Compound; Space group; Case; Method; Remark; Result; lab value
Ag5CuInSn; Pm; (2,2) superlattice; GGA-PBE; -; electronic density of states near the Fermi level (within about 0.4 eV) 0.285 states/eV per atom; -
Mg6SSe5; Cm; -; HSE06@PBE; -; calculated electronic band gap 3.63 eV; -
InAlAsBi; Pmm2; -; r²SCAN; doubtful: it includes the strain energy of another functional's geometry; ΔEf -0.21 eV per atom; -
NbN; I41md; -; GGA-PBEsol; -; volume 10.6 Å³/atom; NbN (Fm-3m): volume 10.57 Å³/atom (diffraction)
Ga2SeS; -; sheet, two layers, parallel, S over a hollow; PBE+D3(BJ); -; calculated electronic band gap 1.67 eV; -
WS2; -; free-standing 2D crystal, bilayer, 180° twist, S above a hollow site; PBE+D3(BJ); -; ionization potential 5.26 eV; -
CuCoNiGe2; Pm; (2,2) superlattice; LDA; -; calculated electronic band gap 0.00 eV; -
Ag4TiSe4; I-42m; -; r2SCANh; -; calculated electronic band gap 2.04 eV; -